Computed values

1. P1 Rh1 Se1 in P2₁3, cubic: DSH theoretical direct gap Eg,dir 1.998 eV
2. Mg1 S6 Ta2 in C2/m, monoclinic: HSE theoretical direct gap Eg,dir 2.361 eV
3. Al2 As1 B3 N4 in Imm2, orthorhombic: HSE theoretical direct gap Eg,dir 1.366 eV
4. Al1 In4 P4 Sb1 in R3m, rhombohedral: HSE theoretical direct gap Eg,dir 0.931 eV
5. MgZnSe2 in I-42d: DD-PBE0 theoretical direct gap Eg,dir 3.098 eV
6. RbZnP in P63/mmc: LDA theoretical direct gap Eg,dir 0.693 eV
7. Al6 As1 P2 Sb3 in P3m1, trigonal: evGW0@r2SCAN theoretical direct gap Eg,dir 1.372 eV
8. In1 K1 S2 in R3m, rhombohedral: TPSSh theoretical direct gap Eg,dir 2.966 eV
9. chalcopyrite AgAlTe₂, at a pressure of 2 GPa: MN12-SX theoretical direct gap Eg,dir 2.301 eV; vs observed: AgAlTe2 (chalcopyrite, I-42d) at ambient pressure: band gap 2.2 eV
10. Al2 O6 W1 in P3̄1m, trigonal, at a pressure of 10 GPa: LDA theoretical direct gap Eg,dir 2.917 eV
11. Cd2 Mg1 S2 Se1 in I4̄m2, tetragonal: HSE theoretical direct gap Eg,dir 2.383 eV
12. I2 Sn1 in P3m1, trigonal: LDA theoretical direct gap Eg,dir 1.593 eV; vs observed: I2 Sn1 (layered 2H-PbI2 type (1T) monolayer, P-3m1): band gap 2.9 eV (monolayer, film, scanning tunnelling spectroscopy)
13. Ga1 S1 in R3̄m, rhombohedral: HSE06+D3(BJ) theoretical direct gap Eg,dir 2.630 eV; vs observed: Ga1 S1 (3-layer polytype, R-3m): band gap 2.55 eV (film, room-temperature photoluminescence)
14. Mg2Cd2Zn2Te5S in C2: TASK theoretical direct gap Eg,dir 2.502 eV
15. Cd2SiS4 in I-42m: HSE theoretical direct gap Eg,dir 3.627 eV
16. NaGaIn2Cl6 in R-3: evGW@r2SCAN theoretical direct gap Eg,dir 6.075 eV
17. O8 P1 Sr3 V1 in R3m, rhombohedral, at a pressure of 10 GPa: GGA-PBEsol theoretical direct gap Eg,dir 4.065 eV
18. Ag1 Hg2 Sc1 Se4 in I4̄2m, tetragonal: CAM-B3LYP theoretical direct gap Eg,dir 3.966 eV
19. K2NiF4-type Ba₂ZrO₄: GGA-PBEsol theoretical direct gap Eg,dir 3.127 eV
20. BaCaAg2AsP in C2/m: evGW0@r2SCAN theoretical direct gap Eg,dir 0.310 eV
21. rhombohedral LaAlO3 in R-3c, -0.8% uniaxial strain along [0001]: MS1 theoretical direct gap Eg,dir 4.562 eV; vs observed: unstrained LaAlO3 (R-3c): band gap 5.6 eV (single crystal, optical measurement)
22. KSnFI2 in P21/m, -3% biaxial strain in the (001) plane: HSE06+D3(BJ) theoretical direct gap Eg,dir 3.475 eV, E_strained − E_unstrained 6.203 meV/atom, avg. in-plane stress (+ = tension) -1.173 GPa
23. Al1 P1 Si1 in R3m, rhombohedral, under biaxial strain of +2.25% in the (112̄0) plane, other dimensions fixed: PBEsol0 theoretical direct gap Eg,dir 3.139 eV
24. Al4 As1 In2 P5 in P3m1, trigonal: HSE theoretical direct gap Eg,dir 2.384 eV